DFT results

r²SCAN+rVV10 run on tetragonal Re₂SiAs₂ (P4̄c2, no. 116) finished: calculated density = 12.03 g/cc, decomposition energy (negative if stable) = 162 meV/atom, cohesive energy Ec = 5.44 eV atom⁻¹
DFT-r2SCAN run on tetragonal Mn₂Co₃NiSi₂ (P4₂/mcm, no. 132) finished: net magnetization = 1.33 μ_B/atom
DFT-r2SCAN run on SrMgPt (Pnma) finished: volume per atom = 24.0 A^3/atom
r²SCAN+rVV10 run on monoclinic RbSnAsSe₃ (Cm, no. 8) finished: heat of formation = -0.59 eV atom⁻¹
r²SCAN+U+rVV10 run on MnCl (R-3m) finished: calculated density = 3.47 g/cc, decomposition energy (negative if stable) = 199 meV/atom
DFT-PBEsol run on LiZnF3 (Pnma) finished: net magnetization = 0.00 μ_B/atom
DFT-r2SCAN run on Ti3Mo3Ge2C (P-62m) finished: bulk elastic modulus = 197 GPa
DFT-PBE run on spinel-type Fe₂AlO₄ finished: volume per atom = 10.4 A^3/atom
r²SCAN+D4 run on triclinic NH₄PCl₄ (P1̄, no. 2) finished: computed electronic band gap = 3.61 eV
DFT-r2SCAN run on rhombohedral CuNbO₃ (R3c, no. 161) finished: calculated density = 6.12 g/cc, decomposition energy (negative if stable) = 76 meV/atom, cohesive energy Ec = 5.87 eV atom⁻¹
r²SCAN0 run on rhombohedral LiCaCl₃ (R3c, no. 161) finished: heat of formation = -2.50 eV atom⁻¹
DFT-HSE06 run on tetragonal HfGe₂O₆ (P4₂/mnm, no. 136) finished: computed direct gap Eg^dir = 4.41 eV
r²SCAN+rVV10 run on orthorhombic La₂S₃ (Cmcm, no. 63) finished: volume per atom = 26.6 A^3/atom; vs experiment: La2S3 (Pnma): volume 25.78 Å³/atom (diffraction)
DFT-PBE run on hexagonal NdPt₂B (P6₂22, no. 180) finished: volume per atom = 17.4 A^3/atom; vs experiment: volume 16.73 Å³/atom (diffraction)
HSEsol run on orthorhombic Ca₂SiSe₄ (Fddd, no. 70) finished: volume per atom = 27.3 A^3/atom
r²SCAN+U run on MnF4 (P-1) finished: computed electronic band gap = 1.42 eV
DFT-r2SCAN run on tetragonal GdRu₄Si₄ (P4/nmm, no. 129) finished: bulk elastic modulus = 196 GPa
DFT-r2SCAN run on cubic KGeBr₃ (P2₁3, no. 198) finished: heat of formation = -1.16 eV atom⁻¹
r²SCAN+rVV10 run on orthorhombic TlCaBr₃ (Cmcm, no. 63) finished: volume per atom = 31.7 A^3/atom
DFT-r2SCAN run on monoclinic SrBiSb (P2₁/m, no. 11) finished: net magnetization = 0.00 μ_B/atom
DFT-PBE run on AlB2-type MnB₂ finished: calculated density = 5.54 g/cc, decomposition energy (negative if stable) = 72 meV/atom, cohesive energy Ec = 5.77 eV atom⁻¹, D(EF) = 0.17 per eV per atom; vs experiment: density 5.3 g/cm³ (hexagonal, 298 K)
r²SCAN+rVV10 run on rhombohedral KNa₅O₃ (R3̄m, no. 166) finished: calculated density = 2.42 g/cc, decomposition energy (negative if stable) = 25 meV/atom, cohesive energy Ec = 3.01 eV atom⁻¹
an independent-particle absorption spectrum (r²SCAN+D4, shifted to HSE06's gap) run on Lu3TeS2Br3 (P21/m), gap: HSE06, wavelength: 589, thickness: 500 finished: computed absorption onset offset E_onset − Eg = 0.52 eV, polarization anisotropy of the absorption onset = 0.98 eV, optical absorption coefficient α at 589 nm = 0.00 per μm, photovoltaic efficiency limit for an absorber thickness of 500 nm = 8.2 %, refractive index at 589 nm = 2.36, birefringence Δn at 589 nm = 0.266
DFT-PBE run on MgS2O7 (P-1) finished: net magnetization = 0.00 μ_B/atom
DFT-r2SCAN run on RbPd3TlPb4 (P6/mmm) finished: net magnetization = 0.00 μ_B/atom
r²SCAN+rVV10 run on hexagonal La₃MnSb₅ (P6₃/mcm, no. 193) finished: maximum atomic magnetic moment μ_max = 3.98 Bohr magnetons, volume magnetization μ0M = 0.18 T, magnitude of the spin polarisation P at the Fermi energy = 34 %, energy advantage of parallel spin alignment over the best alternative arrangement = 15 meV per magnetic atom
DFT-r2SCAN run on orthorhombic ThCoNi₄ (Amm2, no. 38) finished: calculated density = 10.52 g/cc, cohesive energy Ec = 5.15 eV atom⁻¹, D(EF) = 0.733 per eV per atom
r²SCAN+rVV10 run on orthorhombic ordered Sr₀.₇₅Ca₀.₂₅O (Cmmm, no. 65) finished: volume per atom = 16.2 A^3/atom
r²SCAN+D4 run on monoclinic (P₄)(NH₃) (Cm, no. 8) finished: calculated density = 1.51 g/cc, decomposition energy (negative if stable) = 128 meV/atom
r²SCAN+rVV10 run on orthorhombic CsBOS (Pnma, no. 62) finished: heat of formation = -1.78 eV atom⁻¹
DFT-PBE run on rhombohedral ZrNbC₂ (R3̄m, no. 166) finished: calculated density = 7.15 g/cc, decomposition energy (negative if stable) = -10 meV/atom, cohesive energy Ec = 7.95 eV atom⁻¹, D(EF) = 0.32 per eV per atom
DFT-r2SCAN run on cubic Ba₂EuWO₆ (Fm3̄m, no. 225) finished: heat of formation = -3.00 eV atom⁻¹